Simulation summary

* orthorhombic bismuth selenobromide (BiSeBr) (space group Pnma, orthorhombic): PBEsol+D3 calculated min. direct gap 1.549 eV [experiment: BiSeBr (Pnma): smallest direct gap 1.54 eV (film, room-temperature photoluminescence peak)]